## SbGaS2Se (space group Cm)
DFT-LDA results
remark: doubtful: it relaxed to a cell whose proportions differ from the given one's by over 8%
volume: 26.1 Å³ per atom

## ScGe3O6H3 (space group R3m)
GGA-PBEsol results
volume: 13.4 Å³ per atom

## AlGaCu2O4 (space group P-3m1), -0.8% biaxial strain in the (0001) plane
PET-MAD-S 1.6 (machine-learned potential) results
volume: 10.3 Å³ per atom

## Br (space group Cmce)
r2SCAN+rVV10 results
volume: 30.5 Å³ per atom
measured: volume = 33.99 Å³/atom (250 K, diffraction)

## Ga3Cu3Ag (space group I4mm)
HSE results
volume: 14.6 Å³ per atom

## Cs4AsI (space group R-3m)
GGA-PBEsol results
volume: 55.9 Å³ per atom

## BiScBa2O6 (space group Fm-3m)
GGA-PBEsol results
volume: 14.6 Å³ per atom

## Fe2Hf (space group Fd-3m)
PET-OMat-S (machine-learned potential) results
volume: 14.0 Å³ per atom

## NaRuS2 (space group P-3m1)
r2SCAN-L results
volume: 17.7 Å³ per atom

## NbMoTi4Si2C8 (space group Pm)
HSE results
volume: 12.3 Å³ per atom

## Au4NbMg3 (space group P4/mmm)
HISS results
volume: 17.5 Å³ per atom

## TiCuTlS3 (space group P21/m)
GGA-PBEsol results
volume: 19.7 Å³ per atom